## C15 Ir2Tm, thulium-site zirconium, 1 in every 8 substituted
DFT-PBEsol results
energy of substitution: -0.1 eV

## HgCu2SiS4 (space group Pmn21, No. 31), mercury-site tellurium, 1 in every 4 substituted
AM05 results
remark: doubtful: the moment doesn't fit the electron count, so bands are partly filled on this k-mesh
net spin magnetization integrated over the cell: 1.718 μ_B
largest local magnetic moment (spin contribution): 0.601 μ_B

## Zn3HgTe4 (space group Pmm2, No. 25), tellurium-site bromine (next to 2 Hg and 2 Zn), 1 in every 16 substituted
DFT-PBEsol results
computed largest Eg near the Fermi energy: 0.617 eV
computed energy of the lowest unoccupied state relative to the highest occupied state: 0.000 eV

## Cu4Ni2Y (space group I4/mmm, No. 139)
MACE-MPA-0 (machine-learned potential) results
incompressibility: 114 GPa

## Ba2PbB6O12 (space group R-3), La substituting for Ba, 1 in 4
optB88-vdW results
remark: doubtful: it includes the strain energy of another functional's geometry
energy of substitution: 0.9 eV

## Ga2TeSe (space group Pnma), sheet, 2 layers
DFT (LDA) results
valence band maximum below the vacuum level: 5.2 eV

## orthorhombic CuGeO3
ωB97X results
remark: not the ground state
computed largest Eg near the Fermi energy: 8.410 eV
computed energy of the lowest unoccupied state relative to the highest occupied state: 8.410 eV
largest local magnetic moment (spin contribution): 0.753 μ_B
measured: optical gap = 3.5 eV (roughly, at an unstated temperature, from the absorption edge)

## Ti3Sn (space group Pm-3m), Cr substituting for Sn, 1 in 8
hybrid DFT (HSE06) results
density of states within about 0.4 eV of the Fermi energy: 0.830 states/eV per atom

## TaZrTiSe6, titanium-site tin in a sheet, 1 in every 4 substituted
MACE-MPA-0 (machine-learned potential) results
energy of substitution: 2.7 eV

## ZnSr (001) (space group Pnma, No. 62), 12.4 Å thick film
hybrid DFT (HSE06) results
remark: doubtful: it includes the strain energy of another functional's geometry
surface energy σ: 0.5 J m⁻²

## La2Rh3Ge (space group P63/mmc), neutral Rh vacancy, 36-atom cell, from the pure elements
r2SCAN+SOC results
remark: doubtful: it includes the strain energy of another functional's geometry
E_form: 1.9 eV

## BiSn4In10 (space group I4/m, No. 87), indium-site silicon (8-fold site), 1 in every 20 substituted
DFT (LDA) results
density of states within about 0.4 eV of the Fermi energy: 0.451 states/eV per atom